DFT results

According to PBE, hexagonal LiO has a lattice constant a of 3.158 Å and a lattice constant c of 7.680 Å. Measurements on it find a = 3.183, c = 7.726 Å (diffraction).

According to PBEsol, a (100)-oriented surface of AuCuIn$_{4}$ [I422] (10.2 Å slab) has a work function of 4.09 eV.

According to HSE06@PBE, a neutral missing Te atom (3-fold site) in a sheet of GeSb$_{2}$Se$_{2}$Te$_{2}$ (supercell size: 28 atoms) has a calculated widest gap near the Fermi level of 0.858 eV and a calculated gap between filled and empty levels of 0.858 eV.

According to B3LYP, a Pb-for-In substitution (site 1 of 2) in ordered In$_{0.5}$Ga$_{0.5}$S$_{0.25}$Se$_{0.75}$ [P3m1] (with 25% lead) (remark: doubtful) has a net spin moment of the cell of 0.125 μB and a largest spin moment on one atom of 0.032 μB.